DFT results

[PET-MAD-S 1.6 (machine-learned potential)] intermetallic Au2Bi in #227: volume = 21.6 Å³/atom; vs experiment: volume 20.87 Å³/atom (diffraction)
[LDA] MgGeO2 in #129 (remark: doubtful: it includes the strain energy of another functional's geometry): energy of formation = -1.78 eV/atom
[PBEsol] InAl3As3Sb in #46, on the lattice of GaAl3As3Sb: mean electron mass = 0.15 m_e
[PBE+U] rubidium lithium iron fluoride (Rb2LiFeF6) in #166: volume = 15.1 Å³/atom; vs experiment: volume 14.37 Å³/atom (diffraction)
[WC] manganese vanadium oxide (MnVO4) in #14, +2.4% biaxial strain in the (010) plane, other dimensions held: net moment = 0.67 μB/atom
[GLLB-SC] BN in P-6m2, +0.75% shear strain between [1-100] and [0001]: calculated smallest direct gap = 7.539 eV; vs experiment: BN (hexagonal layered, P63/mmc): smallest direct gap 6.36 eV (film, 300 K, photocurrent excitation spectroscopy)
[PBEsol] indium gallium aluminum phosphide (InGa4AlP6) in #146: elastic constant C13 = 38.43 GPa, elastic constant C33 = 173.9 GPa, elastic constant C44 = 37.79 GPa, Poisson's ratio (Hill average) = 0.261, Vickers hardness (empirical estimate) = 6.982 GPa, longitudinal speed of sound in a polycrystal = 5.975 km/s
[optB88-vdW] lead titanium hafnium oxide (Pb2TiHfO6) in #25 (remark: doubtful): hole mass (harmonic mean over directions) = 0.534 m_e
[EAM (force field)] MgCoAu in Amm2 (remark: doubtful: it relaxed to a cell whose proportions differ from the given one's by over 8%): volume = 16.2 Å³/atom
[PET-OMat-S (machine-learned potential)] tin zinc telluride (SnZnTe2) in #166: bulk modulus = 44 GPa
[PBE+U] NiSnNb2O8 in C2/m, +1% biaxial strain in the (001) plane: net moment = 0.17 μB/atom
[PBE+D3(BJ)] lead zinc telluride (PbZnTe2) in #187: volume = 36.3 Å³/atom